DFT results

| crystal | space group | system | theory | remark | result | lab value |
|---|---|---|---|---|---|---|
| Y5Ir2 | - | (001) film, about 7 Å thick, with Co for the outermost Ir | PBEsol | - | computed band gap 0.00 eV | - |
| NiCu6Zn | P4/mmm | Ag substituting for Cu (site 1 of 2), 1 in 24 | HSEsol | - | density of states within about 0.4 eV of the Fermi level 0.256 states/eV per atom | - |
| PtAl2 | - | (311) thin film, ~7 Å thick, outermost Al replaced by In | PBEsol | - | density of states within about 0.2 eV of the Fermi level 0.531 states/eV per atom | - |
| MgScNi | P31m | Co-for-Ni substitution (Co_Ni) (9-fold site), 1 of 9 replaced | r²SCAN | - | substitution energy 0.73 eV | - |
| CuCNS | Cmc2_1 | - | HSE06 | - | volume 17.9 Å³ per atom | CuCNS (Pbca): volume = 16.53 Å³/atom (diffraction) |
| La5Sn3O | Fmmm | - | SOGGA | - | density of states within about 0.4 eV of the Fermi level 0.806 states/eV per atom | - |
| Pb5CdS6 | P-3m1 | (10-10) surface, 7.1 Å film | MS-PBEl | - | ionization potential 5.02 eV | - |
| FrCuO | Cmcm | - | r²SCAN+D4 | - | volume 26.6 Å³ per atom | - |
| TaWGeSi3 | P4mm | neutral W antisite on the Ta site (W_Ta), supercell size: 24 atoms, reference: pure elements | LAK | doubtful: it includes the strain energy of another functional's geometry | defect formation energy 0.32 eV | - |
| ordered Sn0.25Ge0.75 | Cmcm | (001) slab, 8.3 Å film with H-terminated surfaces | PBEsol+D3(BJ) | - | electron affinity 3.64 eV | - |
| CaRhCoP2 | I-4m2 | (100) slab, 5.8 Å thick layer | HSE06 | doubtful | work function 4.03 eV | - |
| ordered InTe0.4Se0.4S0.2 | R3m | - | PBEsol | - | density of states within about 0.4 eV of the Fermi level 0.429 states/eV per atom | - |
| Y3VO6 | R-3 | N substituting for O (site 2 of 2), 1 in 24 | HSE06 | doubtful | computed widest gap near the Fermi level 3.004 eV | - |
| ordered Mg0.2Cd0.4Zn0.4Se | R3m | (11-20) slab, 6.2 Å thick layer | HSE03 | - | ionization potential 6.17 eV | - |
| TaZn2Ga4 | I4/mmm | - | PBEsol | - | density of states within about 0.4 eV of the Fermi level 0.358 states/eV per atom | - |
| Ta2Mo3 | R-3m | neutral Ta vacancy, 35-atom cell, Ta-rich | optB86b-vdW | doubtful: it includes the strain energy of another functional's geometry | defect formation energy 4.54 eV | - |
| Ta2SnSe4 | Imm2 | (100) surface, 8.5 Å film | PBEsol | - | density of states within about 0.2 eV of the Fermi level 0.481 states/eV per atom | - |
| HfZr2PtAu2Al3 | Amm2 | Ni-for-Au substitution (Ni_Au), 1 of 8 replaced | r²SCAN+rVV10 | - | substitution energy 0.30 eV | - |
| Au8Ag3Ga2 | Cmmm | - | SG4 | - | density of states within about 0.4 eV of the Fermi level 0.307 states/eV per atom | - |
| MnFe2Si | Fm-3m | Mo substituting for Mn, 1 in 8 | PBEsol | - | substitution energy 0.46 eV | - |
| Pd4Ga3Sn | R3 | - | PBEsol | - | density of states within about 0.4 eV of the Fermi level 0.212 states/eV per atom | - |
| Li3NdBi2 | P-3m1 | (10-10) slab, 4.0 Å thick layer | PET-OMat-S (machine-learned potential) | - | surface energy 0.75 J/m² | - |
| MnSb2 | Pa-3 | - | r²SCAN | - | lowest optical phonon at the zone centre (negative if imaginary) 54.93 cm⁻¹ | - |
| LaTa2Fe3 | P4/mmm | (110) slab, 4.3 Å thick layer | r²SCAN | doubtful: the cells may be in different spin or electronic states, so their differences needn't come from the stated change | mean distance to the nearest neighbour 2.523 Å; shortest distance between two atoms 2.368 Å | - |
| BiGaTeO6 | P312 | (11-20) slab, 7.8 Å thick layer | HSEsol+SOC | - | computed band gap 3.28 eV | bulk BiGaTeO6 (P312): band gap = 3.49 eV (298 K, UV-vis diffuse reflectance) |
| BaYNO | Pca2_1 | - | r²SCAN | - | volume 21.0 Å³ per atom | - |
| SrIr2In2 | I4/mmm | Ge-for-In substitution (Ge_In), 1 of 10 replaced | PET-OMat-S (machine-learned potential) | - | substitution energy -0.33 eV | - |
| VSnS2Se2 | Pm | sheet, 2 layers | rev-vdW-DF2 | - | density of states within about 0.2 eV of the Fermi level 0.453 states/eV per atom; largest spin moment on one atom 0.789 μB | - |
| TiMo5Ir2 | P-4m2 | - | r²SCAN | - | density of states within about 0.4 eV of the Fermi level 0.929 states/eV per atom | - |
| MgZn2SeTe2 | P3m1 | - | AM05 | - | computed widest gap near the Fermi level 0.584 eV; computed gap between filled and empty levels 0.584 eV | - |
| SnTiO3 | P-1 | Ga substituting for Sn, 1 in 6 | N12 | - | net spin moment of the cell 0.905 μB; largest spin moment on one atom 0.284 μB | - |
| InN | F-43m | - | PBEsol | - | computed gap between filled and empty levels 0.000 eV | - |